First-principles data

crystal & space group & case & theory & remark & result & observed \\
\hline
Li3CuF6 & R-3 & - & LDA+U & - & maximum local spin moment 1.137 μ_B & - \\
spinel CdCr2S4 & Fd-3m & spins ferromagnetic & PBEsol+U & - & maximum local spin moment 3.161 μ_B & CdCr2S4 (normal cubic spinel, Fd-3m): ordered moment = 3 μB (single crystal, for Cr, 2 K, SQUID magnetometry) \\
O₅VW & I4mm & - & r²SCAN & doubtful & maximum local spin moment 0.846 μ_B & - \\
La₂O₆ScTi & P4/mmm & at 1.5 GPa & GGA-PBE & doubtful & maximum local spin moment 0.255 μ_B & - \\
NiO & R3̄m & +3% biaxial strain in the (0001) plane, other dimensions held & AM05 & - & maximum local spin moment 1.294 μ_B & unstrained NiO (NaCl type, rhombohedrally distorted, R-3m): ordered moment = 1.8 μB (for Ni) \\
F₂O₅Sr₃V₂ & I4/mmm & - & r²SCAN & - & maximum local spin moment 1.700 μ_B & - \\
Al₂CoNa₄O₆ & Pnnm & - & r²SCAN & - & maximum local spin moment 2.700 μ_B & - \\
Bi₂FeO₆Sc & R3 & -1% biaxial strain in the (0001) plane & GGA-PBEsol & not the ground state & maximum local spin moment 3.677 μ_B; E(ε) − E(0) 2.401 meV per atom; average of the two in-plane principal stresses (tension taken as positive) -2.981 GPa & - \\
Li₇SnV & Cmmm & - & GGA-PBE & - & maximum local spin moment 0.000 μ_B & - \\
B₆Ce & Pm3̄m & - & WC & - & maximum local spin moment 0.525 μ_B & ordered moment = 0.7 μB (CaB6 type, for Ce, 1.3 K) \\
ilmenite-type MnO₃Sn & - & +3% biaxial strain in the (0001) plane, other dimensions held & HSE & - & maximum local spin moment 4.591 μ_B & - \\
spinel Fe₂O₄Zn & - & - & r²SCAN & - & maximum local spin moment 4.140 μ_B & ordered moment = 4 μB (spinel, for Fe, extrapolated to 0 K) \\
CdCl₄Mn & - & 2D sheet, on the lattice of MgCdCl4 & GGA-PBE & - & maximum local spin moment 4.322 μ_B & - \\
2H-BaMnO₃ & P6₃/mmc & spins ferromagnetic & GGA-PBEsol & - & maximum local spin moment 2.685 μ_B & BaMnO3 (P63/mmc): ordered moment = 1.31 μB (for Mn, 1.7 K, neutron powder diffraction) \\
MnNbO₃ & R3c & - & PBE+U & - & maximum local spin moment 4.570 μ_B & - \\
ordered MnSn₀.₅Si₀.₅ & P6̄m2 & - & GGA-PBEsol & - & maximum local spin moment 1.919 μ_B & - \\